DFT results

Crystal	Space group	Case	Functional	Remark	Result	measured
tetragonal Co2Pt3Si10	I4/mmm	under biaxial strain of -2.4% in the (001) plane	r²SCAN	-	strain normal to the (001) plane 3.154 %	-
tetragonal TiCrC2	P4/mmm	-	LDA	doubtful	lowest optical phonon at the zone centre (negative if imaginary) 260.0 cm⁻¹	-
tetragonal tellurium dioxide (TeO2)	P43212	under biaxial strain of +1.6% in the (001) plane	HSE06@PBE	-	calculated smallest direct gap 3.902 eV	unstrained TeO2 (alpha-TeO2 (paratellurite), P41212): smallest direct gap 3.79 eV (powder, diffuse reflectance spectroscopy)
CdCu3S4	P4mm	-	rev-vdW-DF2	-	density 4.686 g/cm³; mean distance to the nearest neighbour 2.352 Å; lattice constant a 6.406 Å; lattice constant c 3.725 Å; mean distance from the Cu site to its 4 nearest neighbours 2.294 Å	-
NaCl-type gadolinium monosulfide	-	biaxially strained by +3% in the (11-20) plane, cell otherwise fixed	SevenNet-0 (machine-learned potential)	-	energy relative to the unstrained cell 22.59 meV/atom; mean in-plane stress, positive in tension 5.139 GPa	-
tetragonal Ti2PN	P4/mmm	12 GPa	GGA-PBE	-	change in volume -5.938 %	-
Na2LiFeF6	P21/c	-	r²SCAN	-	magnetic moment 0.50 μB/atom	-
rhombohedral cadmium zirconate (CdZrO3)	R3c	uniaxially strained by +3% along [1-100]	MACE-MPA-0 (machine-learned potential)	-	volume 13.6 Å³/atom	-
tetragonal InBSb2	P-4m2	under biaxial strain of -1% in the (001) plane	GGA-PBE	-	density of states within about 0.2 eV of the Fermi level 0.154 states/eV per atom; energy relative to the unstrained cell 1.536 meV/atom; mean in-plane stress, positive in tension -0.941 GPa	-
trigonal SnVS4	P-3m1	-	GGA-PBE	doubtful: it includes the strain energy of another functional's geometry	formation energy -0.43 eV/atom	-
rhombohedral alumina (Al2O3)	R-3	-	LDA	-	electron effective mass 0.40 m_e	-
SnGe	F-43m	at 1.5 GPa	GFN1-xTB (tight binding)	-	volume 27.7 Å³/atom	-
hexagonal TaZrN2	P-6m2	-	PET-OMat-S (machine-learned potential)	-	bulk modulus 265 GPa	-
orthorhombic Co2IrSi6	Immm	-	MACE-MPA-0 (machine-learned potential)	-	shear modulus (Hill average) 44.75 GPa; Young's modulus (Hill average) 123.5 GPa	-
hexagonal NbMo2CN2	P-6m2	under biaxial strain of -0.5% in the (11-20) plane	LDA	-	density of states within about 0.2 eV of the Fermi level 0.281 states/eV per atom	-
TiSiO4	P2	-	rigid-ion Morse (force field)	-	volume 15.5 Å³/atom	-
hexagonal ThHg2	P63/mmc	biaxially strained by -3.6% in the (10-10) plane, cell otherwise fixed	LAK	-	density of states within about 0.2 eV of the Fermi level 0.283 states/eV per atom	-
orthorhombic Sr2TiPbO6	Amm2	-	mBJ	-	hole mass (harmonic mean over directions) 0.696 m_e	-
SnGeO2	P4/nmm	+1.6% biaxial strain in the (001) plane, other dimensions held	HSE06@PBE	-	calculated smallest direct gap 2.607 eV	-
trigonal Ga3P2Sb	P3m1	-	GGA-PBE	doubtful: it includes the strain energy of another functional's geometry	formation energy -0.25 eV/atom	-
Pb2Si3CGe4	R3m	-	r²SCAN	-	density of states within about 0.2 eV of the Fermi level 0.208 states/eV per atom	-
tetragonal RbCuTiN2	P-4m2	uniaxially strained by +1.5% along [001]	GGA-PBEsol	doubtful	mean transverse strain -0.125 %	-
monoclinic MnGeS2	C2/m	under biaxial strain of -1.5% in the (001) plane	MACE-MPA-0 (machine-learned potential)	-	volume 18.7 Å³/atom	-
CsCl-type rubidium bromide	-	-	LDA	-	volume 31.3 Å³/atom	RbBr (Fm-3m): volume 40.65 Å³/atom (diffraction)